Calculated properties

crystal, space group, experimental value, theory, remark, average volume per atom [A^3/atom]
Ba2In2Se5, "Pbca, #61", volume = 30.57 Å³/atom (diffraction), vdW-DF2, -, 34.5
rocksalt manganese(II) oxide, "Fm-3m, #225", volume = 10.96 Å³/atom (diffraction), LAK, -, 11.1
Bi2I4O13, "P212121, #19", "volume = 15.62 Å³/atom (163 K, diffraction)", RPBE, it relaxed far from the starting structure, 20.2
MnP-type platinum monogermanide, -, volume = 16.14 Å³/atom (diffraction), BEEF-vdW, -, 17.2
barium hydride, "Pnma, #62", volume = 18.54 Å³/atom (diffraction), rVV10, -, 18.4
EuAuSb, P63/mmc, volume = 26.70 Å³/atom (diffraction), PBE0, -, 27.5
Co3Sn2S2, R-3m, volume = 15.54 Å³/atom (diffraction), BLYP, -, 17.1
RbBiGeS4, "P21/c, #14", "volume = 27.41 Å³/atom (153 K, diffraction)", HSE06+D3, -, 25.8